CuIn (R-3m)
functional: DFT (PBE)
average volume per atom: 18.6 A^3/atom

ordered In2S1.5Te1.5 (C2/m)
functional: PBE+D3(BJ)
average volume per atom: 27.0 A^3/atom

CdSO4 (cadmium sulfate) (Cmcm)
functional: DFT (r2SCAN)
average volume per atom: 12.2 A^3/atom
expt.: CdSO4 (Pmn21): volume 12.12 Å³/atom (diffraction)

Nb3CO2 (P-3m1)
functional: DFT (PBEsol)
average volume per atom: 10.9 A^3/atom

Cs2SiF6 (cesium hexafluorosilicate) (Fm-3m)
functional: PBE+D3(BJ)
average volume per atom: 20.0 A^3/atom
expt.: volume 19.52 Å³/atom (diffraction)

GaPtCuMn (F-43m)
functional: DFT (PBE)
average volume per atom: 14.2 A^3/atom

Hg4ZnS2Se3 (Imm2)
functional: Stillinger-Weber (force field)
average volume per atom: 25.8 A^3/atom

ordered PbZr0.5Ti0.5O3 (I4mm)
functional: r2SCAN+rVV10
remark: doubtful: it relaxed to a cell whose proportions differ from the given one's by over 8%
average volume per atom: 13.4 A^3/atom

CuVI2F (C2/m), at 1.5 gigapascals
functional: SevenNet-l3i5 (machine-learned potential)
average volume per atom: 23.1 A^3/atom

In4CrSr (Cmcm)
functional: DFT (PBE)
average volume per atom: 26.4 A^3/atom

HfPbO2S (P4/mmm), at 12 gigapascals
functional: PET-OMat-S (machine-learned potential)
average volume per atom: 16.2 A^3/atom

CuAu-ordered GaSb0.5As0.5
functional: DFT (LDA)
average volume per atom: 25.3 A^3/atom

Ni3TeP3Cl3 (R3), +0.8% axial strain in the [0001] direction
functional: PBE+D3(BJ)
average volume per atom: 19.7 A^3/atom

Ga2ScInO6 (R3), -1% biaxial strain in the (0001) plane
functional: DFT (r2SCAN)
average volume per atom: 10.8 A^3/atom

ScTaO4 (scandium tantalate) (I-4m2), +3% axial strain in the [100] direction
functional: AM05
average volume per atom: 13.3 A^3/atom

SbI3Cl8 (P-1), +1% axial strain in the [100] direction
functional: PBE+D3
average volume per atom: 33.5 A^3/atom
expt.: unstrained SbI3Cl8 (P-1): volume 31.29 Å³/atom (diffraction)